DFT results

| formula | symmetry | measured | method | calculated band gap Eg [eV] |
|---|---|---|---|---|
| wurtzite GaP | P63mc, hexagonal | GaP (wurtzite, P63mc): band gap = 2.13 eV (nanostructure, 4 K) | DFT-HSE06 | 1.98 |
| hexagonal ReMoTe4 | P-6m2, hexagonal | - | WC | 0.00 |